First-principles data

| Compound | Space group | Case | Functional | Remark | Ionization potential [eV] | experiment |
|---|---|---|---|---|---|---|
| PdSeS(100) surface | Pca2_1, No. 29 | 5.8 Å slab | PBEsol | - | 5.4 | - |
| KSbS2(001) surface | C2/c, No. 15 | 8.9 Å slab | PBEsol | - | 4.5 | - |
| NbCoPb intermetallic | F-43m, No. 216 | (110) face, 10.6 Å slab | PBE | - | 4.2 | - |
| Zn4SSe3(11-20) surface | R3m, No. 160 | 9.8 Å slab | PBEsol | - | 5.7 | - |
| zinc oxide ZnO | - | (10-10) face, 5.7 Å slab | PBEsol | - | 5.9 | ionisation energy = 8 eV ((10-10) face) |
| Bi2OSe2 | - | two-dimensional structure | r²SCAN | - | 5.5 | - |
| α-KHF2 | I4/mcm | (100) surface, 8.4 Å film | PBE0@PBE | - | 10.4 | - |
| Sn2PbSSe2(10-10) surface | P-3m1, No. 164 | 14.5 Å slab | HSE06 | - | 4.6 | - |
| GeSi2N4 | P21/m | (010) surface, 4.5 Å film | PBE | - | 5.9 | - |
| anatase-type ZrO2(001) surface | - | 5.4 Å slab | HSE06@PBE | - | 7.1 | - |
| Sn2S3Se | Cm | sheet, 2 layers | r²SCAN | doubtful | 6.4 | - |
| indium aluminum antimonide InAlSb2 | R3m, No. 160 | (11-20) face, 11.2 Å slab | MS2 | - | 4.9 | - |
| cesium zirconium fluoride Cs2ZrF6 | P-3m1, No. 164 | (10-10) face, 21.4 Å slab | PBE | - | 7.3 | - |
| Ge2NPO(010) surface | Cc, No. 9 | 6.2 Å slab | AM05 | - | 5.4 | - |
| YCN | C2/m | (010) surface, 5.6 Å film | HSE06 | - | 2.9 | - |
| rhombohedral CrBr3 | - | two-dimensional structure, 1 ML | LDA | - | 6.3 | - |
| Sn4GeS3Te2 | R3m | (010) surface, 8.3 Å film | HSE06 | - | 4.8 | - |
| Sn2GeSe6 | P-31m, No. 162 | two-dimensional structure, 2-layer | PBEsol+D3 | - | 5.7 | - |
| 2H-MoTe2 | P6_3/mmc, No. 194 | two-dimensional structure, 1 ML | rev-vdW-DF2 | - | 5.1 | MoTe2 (P63/mmc): ionisation energy = 4.9 eV ((0001) face, photoemission) |
| Ge2SSe | P2_1/m, No. 11 | two-dimensional structure, 2-layer | HSE06@PBE | - | 5.0 | Ge2SSe (alloy, Pnma): ionisation energy = 5.6 eV (XPS) |
| Ge2Sb2Se5 | P-3m1 | sheet, 2 layers | r2SCAN+rVV10 | - | 5.0 | - |
| HfOS(001) surface | P2_13, No. 198 | 8.4 Å slab | LDA | - | 5.4 | - |
| Hg2AsI | R3m | sheet, 3 layers | WC | doubtful | 3.8 | - |
| lonsdaleite (C) | - | (0001) face, 6.2 Å slab, dangling bonds saturated with H | PBEsol | - | 3.5 | - |